Simulation summary

At the MACE-MPA-0 (machine-learned potential) level, Au2SnBi in P-6m2, no. 187 shows a GH of 12.24 GPa, a Hill-averaged Young's modulus of 34.62 GPa, a stiffness matrix element C11 of 81.19 GPa, a stiffness matrix element C12 of 65.08 GPa, a stiffness matrix element C13 of 56.64 GPa and a stiffness matrix element C33 of 88.79 GPa.
At the PBEsol level, K2ClBr in R-3m shows an ε(0) of 5.3.
According to PET-OMat-S (machine-learned potential), TiW3 in C2/m, no. 12 (+2% uniaxial strain along [010]) has a strain energy Es of 4.150 meV atom⁻¹ and a σ (uniaxial, tension positive) of 4.171 GPa.
According to PET-MAD-S 1.6 (machine-learned potential), W2Ta in Fmmm has a lowest zone-centre optic mode frequency (negative when imaginary) of 104.2 cm⁻¹.
At the optB86b-vdW level, Hf3ZrO8 in Amm2 (+0.8% biaxial strain in the (100) plane) shows a calculated bandgap of 4.42 eV.
According to SevenNet-l3i5 (machine-learned potential), ordered In0.8Ga0.2P0.8As0.2 in Cm, no. 8 (+2% biaxial strain in the (001) plane) has a strain energy Es of 6.771 meV atom⁻¹ and an average in-plane stress (tensile positive) of 2.050 GPa.
According to PBEsol, Hf2ZrSiO8 in I-4m2 (+1.5% biaxial strain in the (001) plane, other dimensions held) has a calculated min. direct gap of 4.176 eV.
According to PBE, Al in Im-3m, no. 229 has a V/N of 16.8 Å3/atom. Measurements on Al (Fm-3m) find a volume of 16.60 Å³/atom (diffraction).
At the PBEsol level, Mg3Li2Au in P-3m1, no. 164 (+1.5% biaxial strain in the (10-10) plane) shows a near-Fermi-level density of states (DOS, window half-width ≈ 0.2 eV) of 0.342 states/eV per atom, a strain energy Es of 2.303 meV atom⁻¹ and an average in-plane stress (tensile positive) of 1.441 GPa.
According to PBE+rVV10L, InNbS2Se2 in Pm, no. 6 (+0.75% uniaxial strain along [001]) has a near-Fermi-level density of states (DOS, window half-width ≈ 0.2 eV) of 0.255 states/eV per atom.
At the PBEsol level, ordered Na0.5Li0.5VSe2 in P2/m, no. 10 (-0.75% uniaxial strain along [001]) shows a total magnetic moment per atom of 0.50 Bohr magnetons per atom.
At the rVV10 level, ordered Cd1.5Mg0.5SnO3 in P4mm, no. 99 (at 3 GPa) shows a ΔV/V of -8.454 %.
At the HSE06 level, ordered Ba0.5Sr0.5Zr0.5Ti0.5O3 in Pmm2, no. 25 (-2.4% uniaxial strain along [001], other dimensions held) shows a calculated bandgap of 3.82 eV.
According to SevenNet-0 (machine-learned potential), Nb3VO8 in Cmmm, no. 65 (-1% uniaxial strain along [010]) (remark: not the ground state) has a V/N of 12.1 Å3/atom.
At the PBE level, ordered NiGe0.25Si0.75 in Cmc21, no. 36 (on the lattice of Pt4GeSi3) shows a calculated bandgap of 0.00 eV.
At the rev-vdW-DF2 level, GeO in Cmc21, no. 36 shows a mh* (harmonic average over directions) of 1.162 mₑ.
According to PBEsol, ordered Si3.5Ge1.5C2 in Imm2, no. 44 (-1.5% biaxial strain in the (001) plane) has a longest Ge–neighbour distance in the first coordination sphere of 2.337 Å and a strain along the (001) plane normal of 1.208 %.
At the HSE06 level, zincblende GaSb in F-43m, no. 216 shows a calculated min. direct gap of 0.264 eV. In the lab, GaSb (F-43m) shows a band gap of 0.67 eV.
At the PBEsol level, ScNbO4 in P-4m2, no. 115 (remark: without LO-TO splitting) shows an ω_max(Γ) of 658 cm⁻¹.
According to PBE+U, Sr4Sc2Ni2O9 in Fmmm, no. 69 has a V/N of 15.3 Å3/atom.
According to PBEsol, InGa2N3 in Cm, no. 8 (-1% uniaxial strain along [010]) has a strain energy Es of 0.932 meV atom⁻¹ and a σ (uniaxial, tension positive) of -2.281 GPa.
According to PBE, CrTiZrN3 in Imm2, no. 44 (+1% biaxial strain in the (001) plane) has a lattice parameter a of 3.104 Å, a length of lattice vector b of 4.440 Å, a unit-cell edge length c of 9.095 Å, a density of 6.176 g cm⁻³, a mean nearest-neighbor separation of 2.119 Å and a smallest first-neighbour distance of chromium of 2.082 Å.
At the Stillinger-Weber (force field) level, ordered ZnSe0.5Te0.5 in P3m1, no. 156 shows a bulk modulus of 75 GPa.
At the WC level, MnZrO3 in R-3, no. 148 shows a maximum spin magnetic moment on a single atom of 4.471 μB.